Computed values

As measured, MnSe (Fm-3m) has a density of 5.55 g/cm³ (288 K). According to r2SCAN, MnSe in Cmcm, orthorhombic (remark: not the ground state) has a mass density of 5.378 g/cm³, an average nearest-neighbor distance of 2.744 Å, a lattice parameter along the a axis of 3.863 Å, a b lattice parameter of 6.686 Å, a c-axis length of 6.404 Å and a mean distance d_avg of the 8 nearest atoms from the Mn site of 2.859 Å.
According to r2SCAN, FeMnCo2Pt8 in P-31m, trigonal has a mass density of 17.16 g/cm³, an average nearest-neighbor distance of 2.665 Å, a lattice parameter along the a axis of 4.751 Å, a c-axis length of 8.861 Å and a mean distance d_avg of the 12 nearest atoms from the Pt site of 2.743 Å.
At the PBEsol+DMFT level, RbCrTeO6 in P312, trigonal (under 15 GPa pressure) shows a max. long-lived d moment (PM state) of 1.006 Bohr magnetons, a highest instantaneous on-site magnetic moment of the d electrons of 1.825 Bohr magnetons and a mass enhancement m*/m of 4.209.
At the LDA level, Zn4As in Pm-3m shows an E_f of 0.6 eV/atom.
At the r2SCAN level, RbAg2TlSe2 in P-3m1, trigonal (ordered, space group P-3m1, 25% unlike pairs) shows a V/N of 28 Å^3/atom.
At the rVV10 level, C16H4Cl4N4 in P-1, triclinic (-0.5% isotropic strain within the (010) plane) shows an E(ε) − E(0) of 0.031 meV atom⁻¹ and a mean in-plane stress σ∥ (positive = tensile) of -0.082 GPa.
According to r2SCAN, SrCaPt2Al6 in Amm2 has a lattice parameter along the a axis of 6.087 Å, a b lattice parameter of 6.084 Å, a c-axis length of 10.91 Å, a mass density of 5.586 g/cm³ and an average nearest-neighbor distance of 2.641 Å.
According to PBEsol, PbGe3O8 in Immm, orthorhombic has a computed Eg of 0.4 eV.
According to PET-OMat-S (machine-learned potential), Au4Pb in I4/mmm, tetragonal has a V/N of 25 Å^3/atom.
Measurements on HfSi (Pnma) find a volume of 16.97 Å³/atom (diffraction). At the MS-PBEl level, HfSi in Fm-3m, cubic shows a V/N of 19 Å^3/atom.
According to PBEsol+DMFT, ordered Zr1.5Ti1.5Pb in P-6m2, hexagonal has a max. long-lived d moment (PM state) of 0.391 Bohr magnetons, a highest instantaneous on-site magnetic moment of the d electrons of 1.710 Bohr magnetons and a mass enhancement m*/m of 1.257.
At the LDA level, Li2NbVTe4 in P-6m2, hexagonal shows a computed min. direct gap of 0.423 eV.